- LiYTe2 (space group R-3m): GW (G0W0@PBE) calculated band gap 1.64 eV
- half-Heusler TiCoSb (space group F-43m): GW (G0W0@PBE) calculated band gap 1.44 eV
- antifluorite Rb2Se (space group Fm-3m), +0.75% biaxial strain in the (001) plane: DFT (PBEsol) calculated band gap 1.79 eV
- Cd2STe (space group R-3m): DFT (PBE) calculated band gap 0.00 eV
- C (space group Fd3̄m): RPBE calculated band gap 4.09 eV [measured: band gap 5.5 eV (diamond, 298 K)]
- ZnSe, +1.5% (001) biaxial strain: mBJ calculated band gap 2.74 eV [measured: unstrained ZnSe (F-43m): band gap 2.58 eV (298 K, direct)]
- tetragonal ZrO₂, +3% [110] uniaxial strain, lateral dimensions fixed: DFT-LDA calculated band gap 3.59 eV [measured: unstrained ZrO2 (tetragonal, P42/nmc): band gap 5.8 eV]
- Ga₂AlPN₂ (space group I4̄m2): rSCAN calculated band gap 0.54 eV
- c-BP, +1.5% (110) biaxial strain: HSE06@PBE calculated band gap 1.86 eV [measured: unstrained BP (F-43m): band gap 2.0 eV (298 K)]
- Zr₃HfN₄ (space group Cmmm): DFT (PBE) calculated band gap 0.00 eV
- AlSb, +2.25% [111] uniaxial strain: GW (G0W0@LDA) calculated band gap 1.48 eV [measured: unstrained AlSb (F-43m): band gap 1.58 eV (indirect)]
- cubic BAs (space group F4̄3m): DFT (PBEsol) calculated band gap 1.08 eV [measured: band gap 1.82 eV (cubic (zinc blende), single crystal, 300 K, UV-visible absorption)]
- rocksalt PbTe (space group Fm3̄m): LAK calculated band gap 1.37 eV [measured: band gap 0.19 eV (rock salt, 4 K, earlier experiment)]
- TiSiO₄ (space group I4̄m2), +2.4% [110] uniaxial strain: HSE06 hybrid DFT calculated band gap 3.60 eV
- zinc-blende AlP (space group F-43m), at 0.5 GPa: GW (G0W0@PBEsol) calculated band gap 2.27 eV [measured: AlP (F-43m) at ambient pressure: band gap 2.45 eV (300 K)]
- PbF₂ (space group Fm3̄m), 5 GPa: GW (G0W0@PBEsol) calculated band gap 6.30 eV [measured: PbF2 (cubic, Fm-3m) at ambient pressure: band gap 5.0 eV]
- 2H-SiC (space group P6₃mc), initially wurtzite: HSEsol calculated band gap 3.09 eV [measured: band gap 3.2 eV (2H)]
- marcasite-type RuSb₂: DFT (PBEsol) calculated band gap 0.00 eV [measured: band gap 0.3 eV (powder, 300 K, thermal activation of conductivity)]
- rocksalt AgCl (space group Fm3̄m): HSE06@PBE calculated band gap 2.35 eV [measured: band gap 3.25 eV]
- MgHg₂S₃ (space group I4̄m2): DFT-LDA calculated band gap 0.43 eV
- SrMgO₂ (space group P4/mmm): PBEsol+D3(BJ) calculated band gap 1.86 eV
- Au₅Ag (space group R32): LDA (VWN) calculated band gap 0.00 eV
- Ti₂Sn (space group P6₃/mmc): DFT (PBEsol) calculated band gap 0.00 eV
- InGa₂AlAs₄ (space group P4̄m2): SCAN calculated band gap 0.74 eV